DFT results

Compound, Space group, Case, Theory, Result, measured
NaIn4GeSb3, "P-43m, No. 215", -, r2SCAN+rVV10, magnetic moment per atom 0.00 μ_B/atom, -
CrFeNi2, "P-1, No. 2", -, r2SCAN meta-GGA, volume 11.6 Å^3/atom, -
Ti5TaC5, C2/m, (010) surface, r2SCAN meta-GGA, specific surface energy 1.78 J/m^2, -
Mn7OF18, "P-1, No. 2", -, r2SCAN+U+rVV10, calculated E_gap 1.30 eV, -
BaMn4As2Te2, "I4/mmm, No. 139", -, r2SCAN+rVV10, formation enthalpy -0.80 eV atom⁻¹, -
quadruple perovskite SmCu3Fe4O12, -, -, r2SCAN+U, volume 10.1 Å^3/atom, "volume = 9.88 Å³/atom (300 K, diffraction)"
Sc3TiPd4Sb4, "P-43m, No. 215", -, r2SCAN+rVV10, B0 112 GPa, -
PbNi2SnO6, "R3, No. 146", -, r2SCANh, r2SCANh band gap 1.29 eV; r²SCANh direct–fundamental gap difference 0.10 eV, -